{"formula": "ordered Hf0.2Ti0.8N", "sg": "I4/m, tetragonal", "xc": "r2SCAN", "shear modulus of elasticity [GPa]": 181, "Young's modulus E [GPa]": 449, "measured": "Hf0.2Ti0.8N (alloy, Fm-3m): Young's modulus = 447 GPa (film, Berkovich nanoindentation)"}
{"formula": "Hf11N12(2-30) surface", "sg": "P-1, triclinic", "case": "slab: large", "xc": "RPBE", "energy of oxygen adsorption with the revised Perdew–Burke–Ernzerhof (RPBE) functional [eV]": -1.15}
{"formula": "AlGe3Pt4(011) surface", "sg": "Pm, monoclinic", "xc": "r2SCAN", "E_surf [J/m²]": 1.24}
{"formula": "lithium orthovanadate (Li3VO4)", "sg": "Pmn21, orthorhombic", "xc": "r2SCAN+rVV10", "bulk modulus B [GPa]": 72}
{"formula": "Ga3Ge2IrY3", "sg": "P-62m, hexagonal", "xc": "r2SCAN", "shear modulus of elasticity [GPa]": 65, "Young's modulus E [GPa]": 159}
{"formula": "As2CdSr2", "sg": "Cmc21, orthorhombic", "xc": "HSE06", "theoretical energy band gap [eV]": 1.28}
{"formula": "V3W2Mo", "sg": "P-3m1", "xc": "r2SCAN", "crystallographic density Dx [g/cm^3]": 11.87, "energy relative to the most stable decomposition products [meV atom⁻¹]": 8, "E_coh [eV atom⁻¹]": 6.03, "DOS at the Fermi level [per eV per atom]": 0.80}
{"formula": "CoNiSi4", "sg": "P4/mmm", "case": "interstitial O", "xc": "r2SCAN", "O binding energy (one added atom) [eV]": 0.81, "volume occupied by a single inserted O atom [Å3]": 12.0, "net cell magnetic moment change ΔM for one added O atom [Bohr magnetons]": 0.00}
{"formula": "CoIr3", "sg": "P4/mmm, tetragonal", "xc": "r2SCAN", "bulk modulus B [GPa]": 321}
{"formula": "Sr5Tl3", "sg": "I4/mcm", "xc": "r2SCAN", "crystallographic density Dx [g/cm^3]": 5.55, "energy relative to the most stable decomposition products [meV atom⁻¹]": 17, "E_coh [eV atom⁻¹]": 2.32, "DOS at the Fermi level [per eV per atom]": 0.61}
{"formula": "ordered Ga0.75Al0.25N(010) surface", "sg": "Pm, monoclinic", "xc": "LDA", "E_surf [J/m²]": 2.27}
{"formula": "TcP3", "sg": "Pnma", "xc": "HSE06", "theoretical energy band gap [eV]": 0.96}